Simulation summary

crystal, symmetry, system, method, result, experiment
ClOTi, "Pmmn, #59", -, r2SCAN meta-GGA, average volume per atom 17.6 Å³/atom, volume = 17.14 Å³/atom (diffraction)
W3P2Se6F6, P321, "gap: HSE06, wavelength: 589, thickness: 500", "r2SCAN with spin-orbit coupling, by independent particles and with the shift to HSE06's gap, at long wavelengths", "zero-frequency IPA refractive index n(0) including spin–orbit interaction 2.61; static birefringence Δn (IPA, with SOC) 0.580", -
La2O2S2Zn, "P4_2/nmc, #137", -, r2SCAN meta-GGA, E_f -2.70 eV atom⁻¹, -
CsAgTe, P4/nmm, -, "r2SCAN, of the electrons alone, at long wavelengths", Δn 0.385; refractive index n 2.449, -
CFHgO3Rb, "P-6m2, #187", -, r2SCAN meta-GGA, E_f -1.56 eV atom⁻¹, -
Na2PoTe, "Cmcm, #63", -, r2SCAN+rVV10, average volume per atom 33.5 Å³/atom, -
Rh2Sb, "Fm-3m, #225", -, "a learned potential, which relaxed it where DFT didn't", MLFF-relaxed volume 17.69 Å³/atom; formation energy after relaxation with a machine-learned potential only -0.352 eV atom⁻¹; energy above hull after MLIP-only relaxation 88 meV atom⁻¹, -
Br13Cs2P3Zn10, "Pc, #7", -, r2SCAN+rVV10, E_f -0.98 eV atom⁻¹, -